Simulation summary

We ran PBEsol+DMFT on the (11-20) surface plane of Tl2MnSnCl6 (thallium manganese tin chloride) in R-3 (thickness t = 11.1 Å) (remark: not the ground state) and found that its largest lasting moment of a d shell in the paramagnet is 4.831 μB and its largest instantaneous moment of a d shell is 4.848 μB. When a (110)-cut slab of MgZnTe2 (magnesium zinc telluride) (about 11 Å thick, with sulfur in place of the outermost tellurium) is calculated with HSE06 hybrid DFT, the calculated band gap is 2.41 eV. We ran DFT (PBEsol) on CdHg2Zn2S5 in Cm and found that its energy of formation is -0.50 eV/atom. We ran DFT (PBEsol) on BaRa3Te4 (barium radium telluride) in Pm-3m and found that its longitudinal speed of sound in a polycrystal is 2.919 km/s, its transverse speed of sound in a polycrystal is 1.633 km/s and its elastic Debye temperature is 152.5 K. We ran PET-OMat-S (machine-learned potential) on intermetallic Ir2Ni3Pt9Ag2 in I4/mmm and found that its transverse speed of sound in a polycrystal is 2.026 km/s and its elastic Debye temperature is 275.6 K. We ran HSE06 hybrid DFT on substitutional boron on the silicon site in gittinsite (CaZrSi2O7) (substitution level 1/6) and found that its substitution energy is 4.41 eV. When a neutral La-on-Pt antisite (site 2 of 3) in La2Pt4Zn3Al in P-4m2 (30-atom cell) is calculated with HSE06 hybrid DFT, the density of states within about 0.4 eV of the Fermi level is 0.522 states/eV per atom. When intermetallic LaBi3 in I4/mmm is calculated with LDA (VWN), the density of states within about 0.2 eV of the Fermi level is 0.728 states/eV per atom and the mean Fermi velocity is 6.507 10⁵ m/s. We ran HSE06 hybrid DFT on the (0 0 1) surface plane of intermetallic Co5Pd2 in C2/m (thickness t = 15.1 Å) and found that its density of states within about 0.2 eV of the Fermi level is 0.261 states/eV per atom and its spin polarisation near the Fermi level is -18.14 %. We ran DFT (PBEsol) on the (001) surface of BaCa in P4/nmm (9.0 Å film) and found that its surface energy is 0.37 J/m2. When the (110) surface of La2O in P4/mmm (10.2 Å film) is calculated with HSE06 hybrid DFT, the density of states within about 0.2 eV of the Fermi level is 0.784 states/eV per atom. We ran HSE06 hybrid DFT on the (1 1 0) surface plane of intermetallic PdNiCu in I4mm (thickness t = 7.5 Å) (remark: doubtful: the cells may be in different spin or electronic states, so their differences needn't come from the stated change) and found that its density of states within about 0.2 eV of the Fermi level is 0.250 states/eV per atom, its spin polarisation near the Fermi level is -12.90 % and its largest spin moment on one atom is 1.023 μB. We ran vdW-DF-cx on CdZnSSe in Pm and found that its calculated band gap is 1.06 eV. In experiments on Cd0.5Zn0.5S0.5Se0.5 (wurtzite, P63mc), the band gap is 2.45 eV (film, 300 K, optical transmission). We ran r2SCAN+rVV10 on a neutral selenium-site vacancy (site 2 of 2) in Nb2WSe2Te4 in P3m1 (36 atoms/cell) and found that its mean outward shift of the defect site's first shell of neighbours is -0.006 Å and its largest shift of a host atom is 0.114 Å. We ran r2SCAN meta-GGA on intermetallic Ti2Pt3Zn2 in R-3m and found that its lattice constant a is 4.419 Å and its lattice constant c is 20.00 Å. We ran DFT (PBEsol) on the (10-10) surface plane of intermetallic Mg2Ag3In in P-3m1 (thickness t = 8.1 Å) (remark: doubtful) and found that its work function is 3.81 eV. We ran r2SCAN meta-GGA on neutral cadmium on the tellurium site (next to 4 Cd) in Cd5Zn3Se6Te2 in R3m (supercell size: 48 atoms, reference: pure elements) and found that its defect formation energy is 2.37 eV. When the (1 1 0) surface plane of intermetallic MgLaNiAl in Cmc21 (thickness t = 4.0 Å) is calculated with DFT (PBEsol), the surface energy is 1.19 J/m2. We ran HSE06 hybrid DFT on the (1 0 0) surface plane of La2FeAlO6 (lanthanum iron aluminum oxide) in I4/m (thickness t = 8.1 Å) (remark: not the ground state) and found that its surface energy is 1.09 J/m2. When TaNb3Sn2O12 in P1 is calculated with r2SCAN meta-GGA (remark: doubtful), the mean electron mass is 1.76 m_e. We ran HSE06 hybrid DFT on substitutional nickel on the cobalt site (3-fold site) in Mn2Co21B6 (manganese cobalt boride) in Fm-3m (substitution level 1/21) (remark: doubtful: the cells may be in different spin or electronic states, so their differences needn't come from the stated change) and found that its density of states within about 0.4 eV of the Fermi level is 0.211 states/eV per atom, its spin polarisation near the Fermi level is -9.71 % and its net spin moment of the cell is 42.01 μB. When the (1 1 0) surface plane of intermetallic CoPt2 in I41/amd (thickness t = 5.4 Å) is calculated with DFT (PBEsol), the net moment is 0.94 μB/atom. When a sheet of ZnMoO4 is calculated with DFT-LDA, the ionization energy is 7.98 eV. We ran r2SCAN+D4 on a neutral phosphorus-site vacancy (site 2 of 3) in Ga5AlP3Sb3 in Pmm2 (24 atoms/cell) and found that its calculated gap between filled and empty levels is 0.000 eV. When intermetallic CaAgGa4 in C2/m is calculated with r2SCAN meta-GGA, the shortest distance between two atoms is 2.550 Å. When substitutional strontium on the calcium site in intermetallic CaCo3Ga2 in P6/mmm (substitution level 1/6) is calculated with r2SCAN meta-GGA (remark: doubtful), the substitution energy is 0.59 eV. We ran rVV10 on a 2D sheet of Sn2PtS4Se2 in Cm (2 monolayers) and found that its cleavage energy is 0.42 J/m2. When In substituting for Tl in YbPdTl in P31m (1 in 9) is calculated with DFT-LDA, the density of states within about 0.4 eV of the Fermi level is 0.439 states/eV per atom. We ran MS1 on neutral boron in an interstitial position in Mo8Ga40Ge (molybdenum gallium germanide) in R-3 (supercell size: 49 atoms, reference: pure elements) (remark: doubtful: it includes the strain energy of another functional's geometry) and found that its defect formation energy is 1.01 eV. When K2In2I5Br in P1 is calculated with HSE06 hybrid DFT, the energy of formation is -1.10 eV/atom. We ran HISS on substitutional niobium on the molybdenum site (site 2 of 2) in TiMoC (titanium molybdenum carbide) in R3m (substitution level 1/8) and found that its density of states within about 0.4 eV of the Fermi level is 0.490 states/eV per atom. We ran DFT (PBEsol) on a (001)-cut slab of intermetallic Mg6Pt5Ag (approximately 14 Å in thickness, {101}-oriented with respect to the parent tetragonal axes) and found that its work function is 4.28 eV.